Simulation summary

We ran DFT (PBE) on AlGa5N6 (Cm) (-1.2% axial strain in the [010] direction) and found that its average volume per atom is 11.5 Å³/atom.
Experiment gives MgPd (Pm-3m) a volume of 15.19 Å³/atom (diffraction). When CsCl-type MgPd is calculated with DFT (PBEsol), the average volume per atom is 15.6 Å³/atom.
When FeH4Na (Cmmm) is calculated with DFT-LDA, the average volume per atom is 8.7 Å³/atom.
We ran PET-OMat-S+D3(BJ) (machine-learned potential) on AlBNP (P-6m2) ((0001) biaxial strain, ε = -0.75%) and found that its average volume per atom is 14.0 Å³/atom.